| formula | case | theory | remark | result | experimental value |
|---|---|---|---|---|---|
| chalcopyrite CuBSe<sub>2</sub> | Pd incorporated on the Cu sublattice (PdCu), dopant: Pd, 25% | PBEsol+SOC | doubtful | total spin moment m<sub>s</sub> of the cell 0.249 μB; largest atomic spin magnetic moment 0.091 μB; maximum absolute m<sub>orb</sub> over all atomic sites 0.021 μB | - |
| CuAu I | - | DFT (PBEsol) | - | length of lattice vector a 2.841 Å; lattice parameter c 3.518 Å | a = 2.8, c = 3.67 Å (diffraction) |